Task: estimate the r2SCAN result for Cs$_2$Nb$_2$S$_9$Zn$_3$ (#1).
Answer: volume 29.3 Å³ per atom

Task: estimate the r2SCAN+rVV10 result for AgCs$_2$F$_6$Ga (#225).
Answer: volume 16.6 Å³ per atom

Q: What does r2SCAN give for ZnMnO3 (R-3)?
A: The volume is 9.7 Å³ per atom.

Q: What does r2SCAN give for Ca3Cu3ZnGa (Cmc21)?
A: The volume is 20.6 Å³ per atom.

Q: What does PBE give for CuLa$_4$LiO$_8$ (#65)?
A: The volume is 14.6 Å³ per atom.
In the lab, CuLa4LiO8 (Cmmm) shows a volume of 12.96 Å³/atom (diffraction).

Task: estimate the r2SCAN result for Eu$_4$PdPt$_3$ (#6).
Answer: volume 24.4 Å³ per atom

Q: What does PBE give for Cu$_3$GaTa$_2$ (#194)?
A: The volume is 14.2 Å³ per atom.

Q: What does r2SCAN+U give for F$_6$KNaNi$_2$ (#225)?
A: The volume is 12.6 Å³ per atom.